DFT results

Calculations on Zn₂SSe [#31] with r²SCAN (remark: without LO-TO splitting) yield an ω_max(Γ) of 315 cm^-1.

Calculations on BaZn2Ni [R3m] with PET-OMat-S (machine-learned potential) (remark: without LO-TO splitting) yield an ω_max(Γ) of 203 cm^-1.

With r²SCAN, we obtain for Mg₂Hg₄Se₅Te [#156] (remark: without LO-TO splitting) an ω_max(Γ) of 284 cm^-1.

Calculations on FePTe [#14] with r²SCAN (remark: without LO-TO splitting) yield an ω_max(Γ) of 424 cm^-1.

Calculations on Sc₂AlSiGe [#44] with GGA-PBEsol (remark: without LO-TO splitting) yield an ω_max(Γ) of 392 cm^-1.

Calculations on Ni₂Ge [#194] with PET-OMat-S (machine-learned potential) (remark: without LO-TO splitting) yield an ω_max(Γ) of 292 cm^-1.

Calculations on Hg₂Zn₄SeTe₅ [#156] with GGA-PBEsol (remark: without LO-TO splitting) yield an ω_max(Γ) of 216 cm^-1.

When unstrained ZrGeO4 (I41/a) is measured, the highest zone-centre phonon is 802 cm⁻¹ (powder, Raman spectroscopy). With r²SCAN, we obtain for scheelite ZrGeO₄ (+0.75% (001) biaxial strain) (remark: without LO-TO splitting) an ω_max(Γ) of 782 cm^-1.

Calculations on CaLaS₂F [#129] with HSE06 (remark: without LO-TO splitting) yield an ω_max(Γ) of 395 cm^-1.

Calculations on Li2CdSiSe4 [I-42m] with GGA-PBEsol (remark: without LO-TO splitting) yield an ω_max(Γ) of 437 cm^-1.

Calculations on LaRhIn₂ [#63] with HSE06 (remark: without LO-TO splitting) yield an ω_max(Γ) of 160 cm^-1.

Calculations on Ge5S4Se [R-3m] with r²SCAN (remark: without LO-TO splitting) yield an ω_max(Γ) of 250 cm^-1.